Within DFT-r2SCAN, WCoNi6 (space group P4/mmm) is found to have a magnetic moment per atom of 0.4 μB/atom.
Within MS-PBEl, Mn2C (space group Pnnm) (+1.6% strain applied along the [010] axis) (remark: doubtful) is found to have a strain energy per atom of 1.486 meV atom⁻¹ and a uniaxial stress (+ tensile, − compressive) of 3.585 GPa.
Within DFT-PBEsol, Cu3AlTe4 (space group I-42m) (uniaxial ε_[001] = +2%, ε⊥ = 0) is found to have a DOS near EF (about ±0.2 eV) of 0.596 states/eV per atom, a strain energy per atom of 2.129 meV atom⁻¹ and a uniaxial stress (+ tensile, − compressive) of 1.422 GPa.
NiMoF6 (space group R-3) (+1.2% strain applied along the [0001] axis) was studied in LDA+U, where its magnetic moment per atom equals 0.0 μB/atom.
Ba2SrSn2O7 (space group I4/mmm) (at 10 GPa) was studied in DFT-PBEsol, where its mean atomic volume equals 14 Å³ per atom.
Within DFT-PBEsol, ScInS2 (space group P6_3/mmc) is found to have a calculated energy gap of 0.3 eV.
Li3Au8 (space group C2/m) (constrained to the Pd3Au8 lattice) was studied in DFT-r2SCAN, where its DOS near EF (about ±0.4 eV) equals 0.247 states/eV per atom.
Within DFT-r2SCAN, In6N4PAs (space group P3m1) (-2% equibiaxial strain in (0001)) is found to have a mean atomic volume of 18 Å³ per atom.
Cu2Al3 (space group P-3m1) was studied in vdW-DF-cx, where its mean atomic volume equals 15 Å³ per atom.
TaSn3S3Se5 (space group Pm) was studied in rev-vdW-DF2, where its density equals 5.697 g/cc, its mean NN distance equals 2.606 Å, its lattice parameter a equals 6.059 Å, its unit-cell parameter b equals 3.716 Å, its unit-cell parameter c equals 13.31 Å and its β (conventional cell) equals 91.26 deg.
Within DFT-r2SCAN, LaTlSe2 (space group R-3m) is found to have a density of 6.432 g/cc, a mean NN distance of 3.111 Å, a lattice parameter a of 4.414 Å, a unit-cell parameter c of 23.00 Å and an average of the 6 shortest interatomic distances from the La site of 3.025 Å.
Within MS-B86bl, Mn3Co5Pt2 (space group P3m1) is found to have a DOS spin polarization near EF of 3.30 %.
Within rVV10, bcc Ar (space group Im-3m) (remark: doubtful: two programs disagree under rVV10) is found to have a mean atomic volume of 35 Å³ per atom.
Within r²SCAN+D3(BJ), C18H8N4Te2 (space group C2/m) (at 1 GPa) is found to have a mean atomic volume of 10 Å³ per atom.
Within HSE06+D3, C5H4F2OS2 (space group C2/c) (+1% biaxial strain in the (100) plane) is found to have a calculated smallest valence-to-conduction band gap at the same k-point of 4.546 eV.
La2CuP2O (space group C2/m) (-0.5% biaxial strain in the (001) plane) was studied in DFT-HSE06, where its calculated energy gap equals 0.3 eV.
Within DFT-HSE06, Pb2ScBiO6 (space group R-3) (-0.75% uniaxial strain along [0001]) is found to have a mean transverse normal strain of 0.140 %.
Ti6CSb (space group R-3) was studied in MACE-MPA-0 (machine-learned potential), where its minimum optical phonon frequency ω_min at the Γ point (imaginary modes negative) equals 83.28 cm^-1.
Within MGGAC, SbS2 (space group C2/m) is found to have a calculated smallest valence-to-conduction band gap at the same k-point of 2.037 eV.
AgZnGaSe3 (space group Cm) (uniaxial ε_[010] = +1.5%, ε⊥ = 0) was studied in r²SCAN+D3(BJ)-ATM, where its calculated energy gap equals 0.5 eV.
Mo4Ag3O12 (space group Im-3) was studied in BEEF-vdW (remark: doubtful: it includes the strain energy of another functional's geometry), where its E_f equals -1.5 eV atom⁻¹.
IrCo (space group I4_1/amd) was studied in PET-OMat-S (machine-learned potential), where its mean atomic volume equals 13 Å³ per atom.
Within DFT-PBEsol, MgAu5Ag2 (space group I4/mmm) is found to have an E_f of -0.2 eV atom⁻¹.
β-nickel monoaluminide was studied in DFT-r2SCAN, where its mean atomic volume equals 12 Å³ per atom. When it is measured, the volume is 11.96 Å³/atom (diffraction).